Simulation summary

Within r2SCAN, ScGa2N3 (space group Imm2, orthorhombic) is found to have a volume of 12.4 Å³/atom.
Ti2SiGe (space group Pmma, orthorhombic) (+1.5% (100) biaxial strain) was studied in PBEsol, where its calculated band gap equals 0.00 eV.
germanium monoselenide (GeSe) (space group Pnma, orthorhombic) (lattice fixed to that of GeS) was studied in rev-vdW-DF2, where its mean distance to the nearest neighbour equals 2.552 Å and its mean distance from the Se site to its 3 nearest neighbours equals 2.563 Å.
rock salt hafnium mononitride was studied in PBE, where its Poisson's ratio (Hill average) equals 0.257, its longitudinal speed of sound in a polycrystal equals 5.897 km/s, its transverse speed of sound in a polycrystal equals 3.374 km/s and its elastic Debye temperature equals 491.3 K. In experiments on it, the Poisson's ratio is 0.28 (sound velocity) and the Debye temperature is 291 K (NaCl type, 298 K, diffraction, X-ray Debye-Waller factors).
Mg2CdWTe6 (space group Imm2, orthorhombic) was studied in TPSS (remark: doubtful: it includes the strain energy of another functional's geometry), where its formation energy equals -0.10 eV/atom.
Within rSCAN, h-magnesia is found to have a calculated smallest direct gap of 4.120 eV. When MgO (Fm-3m) is measured, the band gap is 7.8 eV.
caesium lead iodide (CsPbI3) (space group Pm-3m, cubic) was studied in revPBE, where its calculated smallest direct gap equals 1.217 eV.
WAsO5 (space group Pnma, orthorhombic) was studied in SevenNet-l3i5 (machine-learned potential) (remark: without LO-TO splitting), where its highest zone-center phonon frequency equals 1011 cm-1.
Within MACE-MPA-0 (machine-learned potential), Al2CS (space group R3m, rhombohedral) (-3.6% (0001) biaxial strain) is found to have a volume of 14.7 Å³/atom.
Within PBE+U, MgZn5Se3Te3 (space group P3m1) (remark: doubtful: the differences between the cells may be largely numerical noise or rounding) is found to have a hole mass (harmonic mean over directions) of 0.278 m_e.
Within PBEsol, a freestanding sheet of Pt3SSe5 is found to have a mean electron effective mass of 0.32 m_e.
Pb4Ge3Sn (space group R3m, rhombohedral) was studied in PBE, where its volume equals 35.1 Å³/atom.
Within rSCAN, Ge3Si3N8 (space group R-3m, rhombohedral) is found to have a volume of 9.1 Å³/atom.
SiGe (space group P-3m1, trigonal) (-1.2% (0001) biaxial strain) was studied in GFN1-xTB (tight binding), where its lowest optical phonon at the zone centre (negative if imaginary) equals 46.44 cm⁻¹.
A freestanding sheet of molybdenum(IV) sulfide (MoS2) (-0.8% in-plane uniaxial strain perpendicular to the shortest lattice vector) was studied in PET-OMAD-S (machine-learned potential), where its energy relative to the unstrained cell equals 0.835 meV/atom and its uniaxial stress, positive in tension equals -1.047 N/m.
Pt3S4Se2 (space group P-3m1, trigonal) was studied in rev-vdW-DF2 (remark: doubtful: the gap is so narrow that the bands may be crossed or inverted), where its calculated smallest direct gap equals 0.548 eV.
Within PBEsol, BaCaW2S6 (space group P4/mmm) is found to have a volume of 20.9 Å³/atom.
NiInSn2 (space group P-6m2, hexagonal) was studied in PBEsol, where its formation energy equals -0.09 eV/atom.
Within r2SCAN, CdZnSSe (space group P3m1) (-1.6% uniaxial strain along [0001]) is found to have a lowest optical phonon at the zone centre (negative if imaginary) of 44.43 cm⁻¹.
Within PBE+D3, Sb2O2BrI (space group P4mm, tetragonal) is found to have an elastic constant C33 of 34.09 GPa, an elastic constant C44 of 2.78 GPa and a Poisson's ratio (Hill average) of 0.340.
BaB2ZrO6 (space group R-3, rhombohedral) (-3% (0001) biaxial strain) was studied in PBEsol, where its lattice constant a equals 5.017 Å, its lattice constant c equals 17.79 Å, its density equals 4.448 g/cm³, its mean distance to the nearest neighbour equals 1.575 Å, its shortest distance from Zr to its first shell of neighbours equals 2.073 Å and its longest distance from Zr to its first shell of neighbours equals 2.073 Å.
WSiC2 (space group P63mc) was studied in r2SCAN, where its density of states within about 0.2 eV of the Fermi level equals 0.332 states/eV per atom.
Within PBE, Y3Fe2Ga9 (space group C2/m, monoclinic) is found to have a volume of 17.7 Å³/atom.
Within PET-OMat-S (machine-learned potential), RbCuGaN2 (space group P-4m2, tetragonal) is found to have a formation energy of 0.23 eV/atom.